DFT results

NbRhCoGa in F-43m, (110) surface, 6.4 Å film; PBEsol; WF: 4.48 eV
Cs₂Pt₃S₄ in Fmmm, Sb_S, 1 of 16 replaced; r2SCAN; net μ_spin per cell: 1 μ_B; largest local spin magnetic moment μ_spin: 0.169 μ_B
B11 TiAg in P4/nmm, W_Ti, 1 of 16 replaced; r2SCAN; substitution energy: 1.28 eV
Hf5ZrP2As2 in Amm2; HISS; calculated energy band gap: 0.00 eV
Bi₂InSb₃Te₉ in P3m1, Sn_Bi (site 1 of 2), 1 of 6 replaced; HSE06+D3(BJ) (remark: doubtful: it includes the strain energy of another functional's geometry); substitution energy: 0.22 eV
PuRu in Pm-3m, (110) surface, 7.0 Å thick layer; PBEsol (remark: doubtful); average nearest-neighbor distance: 2.744 Å; distance between the top and bottom atomic planes of the slab: 4.932 Å; smallest interatomic separation: 2.590 Å
zircon-type ytterbium vanadate, (110) surface, 9.9 Å thick layer; r2SCAN (remark: 4f levels left out; 4f moments left out); largest local spin magnetic moment μ_spin: 0.000 μ_B
Rh₅Ge₂Si in Pbam, (100) surface, 13.4 Å thick layer; rev-vdW-DF2 (remark: doubtful: it includes the strain energy of another functional's geometry); surface energy per unit area: 1.81 J/m²
SrRuO3 in Imma; PBEsol; electronic DOS in a window of about ±0.4 eV centered on the Fermi energy: 0.511 states/eV per atom; spin polarisation of the electronic states near the Fermi level: -20.22 %; largest local spin magnetic moment μ_spin: 1.147 μ_B; vs experiment: SrRuO3 (Pnma): ordered moment = 1.4 μB (for Ru, neutron powder diffraction)
CaAu₄Cd₂ in I4/mmm, (100) surface, 7.1 Å thick layer; r2SCAN; average nearest-neighbor distance: 2.769 Å; distance between the top and bottom atomic planes of the slab: 5.793 Å; smallest interatomic separation: 2.670 Å
Au3Ag4In2 in C2/m, (001) surface, 8.2 Å film; r2SCAN; surface energy per unit area: 1.01 J/m²
YPdAs2 in P4/nmm, (101) surface, 11.1 Å film; HSE06 (remark: doubtful: it includes the strain energy of another functional's geometry); surface energy per unit area: 0.84 J/m²
Ca₂Ir₂GaAl in C2/c, Ru_Ir, 1 of 8 replaced; r2SCAN+SOC (remark: doubtful: it includes the strain energy of another functional's geometry); substitution energy: 1.26 eV
CaFe2SiP in I4mm, neutral Si vacancy, 25-atom cell; HSE06; spin polarisation of the electronic states near the Fermi level: 3.88 %; largest local spin magnetic moment μ_spin: 2.908 μ_B
Sc₄SbTeS₂ in P2/m; LAK (remark: doubtful: it includes the strain energy of another functional's geometry); E_form: -1.46 eV atom⁻¹
Hf₂ZrVN₄ in R3m; r2SCAN+SOC (remark: doubtful: it includes the strain energy of another functional's geometry); E_form: -1.68 eV atom⁻¹
MnFe3N4 in I-42m; PBEsol+DMFT; maximum long-time d-shell magnetic moment in the paramagnetic phase: 0.898 μ_B; largest instantaneous d-shell magnetic moment: 2.131 μ_B
Nb2MoAl3N6 in P3m1, neutral Al vacancy (site 3 of 3), 48-atom cell; r2SCAN; mean radial shift ⟨Δr⟩ of the defect's first neighbours (negative if inward): 0.150 Å; displacement d_max of the most displaced host atom: 0.349 Å
VSnS4 in Imma, (110) surface, 7.4 Å film; HSE06 (remark: doubtful: it includes the strain energy of another functional's geometry); surface energy per unit area: 0.25 J/m²
LaPtGeSi in P2₁/m; PBEsol (remark: doubtful: it relaxed to a cell whose proportions differ from the given one's by over 8%); cell volume per atom: 19.9 Å3/atom
MnNiN₂ in I-42d; HSEsol; calculated energy band gap: 0.00 eV
CoNi2, (0001) film, about 12 Å thick ({111} on the underlying cubic axes), with Fe for the outermost Ni; MVS; calculated energy band gap: 0.00 eV
TiNiCu₂ in P4/nmm; EAM (force field) (remark: doubtful: it relaxed to a cell whose proportions differ from the given one's by over 8%); elastic tensor component C11: 114.9 GPa; elastic tensor component C12: 117.6 GPa; elastic tensor component C13: 96.81 GPa; elastic tensor component C33: 119.8 GPa; elastic tensor component C44: 76.83 GPa
Zr₄CoAg in P4/mmm, (110) surface, 4.5 Å thick layer; HSE06 (remark: doubtful: it includes the strain energy of another functional's geometry); surface energy per unit area: 1.81 J/m²